Bi2O2Se [I4/mmm], -1.5% uniaxial strain along [001] by HSEsol → calculated VBM–CBM gap 0.9 eV
YNiSi3 [Cmmm] by LAK → calculated VBM–CBM gap 0.0 eV [expt.: band gap = 0 eV (a metal, no gap)]
In2GaP3 [I-4m2], -2% biaxial strain in the (110) plane by WC → calculated VBM–CBM gap 0.8 eV
orthorhombic CrSb2 (chromium diantimonide) [Pnn2] by optB86b-vdW → calculated VBM–CBM gap 0.0 eV [expt.: CrSb2 (marcasite/loellingite type, Pnnm): band gap = 0.14 eV (200 to 260 K, thermal gap, from slope Eg/2kT, resistivity vs temperature)]
tetragonal CdVLu [I4mm], fixed ScVCd cell by AM05 → calculated VBM–CBM gap 0.0 eV
monoclinic Ge2SSe [P21/m], -0.75% uniaxial deformation along [010] by LDA → calculated VBM–CBM gap 0.5 eV [expt.: unstrained Ge2SSe (alloy, Pnma): band gap = 1.28 eV (optical absorption)]
rhombohedral InCdScO4 [R3m], (0001)-plane biaxial strain: +2.4%, cell clamped out of plane by PBEsol → calculated VBM–CBM gap 1.1 eV
CaMg2As2 [P-3m1] by HSE06@PBE → calculated VBM–CBM gap 1.9 eV
ZrScInC [P-6m2], -3% biaxial strain in the (10-10) plane, other dimensions held by r2SCAN → calculated VBM–CBM gap 0.0 eV
trigonal HfTe2 (hafnium(IV) telluride) [P-3m1] by HSE06 → calculated VBM–CBM gap 0.0 eV
tetragonal WHfTe8 [P422] by LDA → calculated VBM–CBM gap 0.0 eV
cubic potassium silicofluoride [Fm-3m], ε = +3% along [111], all other strain components zero by HSEsol → calculated VBM–CBM gap 9.6 eV [expt.: unstrained K2SiF6 (Fm-3m): optical gap = 9.6 eV (powder, 7.3 K, exciton peak in synchrotron VUV luminescence excitation spectrum)]
monoclinic SnSi4 [C2/m], fixed GeSi4 cell by PBEsol → calculated VBM–CBM gap 0.0 eV
Pb4GeSn3 [P2], +2% uniaxial strain along [001], other dimensions held by LDA → calculated VBM–CBM gap 0.0 eV
trigonal Ga3InAs2Sb2 [P3m1], biaxially strained by +2.4% in the (0001) plane by PBEsol → calculated VBM–CBM gap 0.0 eV
rhombohedral CoAgAsCl [R3m] by PBE → calculated VBM–CBM gap 0.5 eV
monoclinic RuO4 (ruthenium(VIII) oxide) [C2/c], under 4 GPa by vdW-DF-C09 → calculated VBM–CBM gap 1.9 eV
lonsdaleite (C) [P63/mmc] by HSE06@PBE → calculated VBM–CBM gap 4.3 eV [expt.: C (diamond, Fd-3m): band gap = 5.45 eV]
monoclinic Ga3AsSb2 [Cm], ordered Cm structure by PBEsol → calculated VBM–CBM gap 0.0 eV
trigonal InSc2N3 [P-3m1], under 3 GPa by r2SCAN → calculated VBM–CBM gap 1.4 eV
trigonal AlInSb2 [P3m1], biaxially strained by +2.4% in the (0001) plane by HSE06 → calculated VBM–CBM gap 0.6 eV
trigonal Mo2Se3Te [P-3m1] by optB88-vdW → calculated VBM–CBM gap 0.2 eV [expt.: Mo2Se3Te (alloy, P63/mmc): optical gap = 1.42 eV (1 layer, photoluminescence peak)]
InGaAlP3 [P3m1], +2% biaxial strain in the (0001) plane, other dimensions held by GW (G0W0@LDA) → calculated VBM–CBM gap 1.6 eV
orthorhombic Zn6CN2Te [Pmn21] by PBE → calculated VBM–CBM gap 0.6 eV
monoclinic Ga5P2AsSb2 [Cm], -4.5% uniaxial deformation along [001] by HSE06@PBE → calculated VBM–CBM gap 0.7 eV
orthorhombic ZnMgSSe [Pmm2], -1% uniaxial deformation along [001] by r2SCANh → calculated VBM–CBM gap 3.2 eV
monoclinic Bi4AsO4I [C2/m] by HSE06+D3(BJ)-ATM → calculated VBM–CBM gap 0.7 eV
rocksalt strontium sulphide by HSE06 → calculated VBM–CBM gap 3.4 eV [expt.: band gap = 4.1 eV (298 K)]
cubic Co2NiGe [Fm-3m] by PBE → calculated VBM–CBM gap 0.0 eV
monoclinic BiCdO2Cl [P21/m], ε = +1% along [001], all other strain components zero by PBE+D3 → calculated VBM–CBM gap 2.9 eV
HfSn3S8 [P2/m], +1% biaxial strain in the (001) plane by HSE06@PBE → calculated VBM–CBM gap 0.9 eV
cubic SnAu4Mg [F-43m] by LDA → calculated VBM–CBM gap 0.0 eV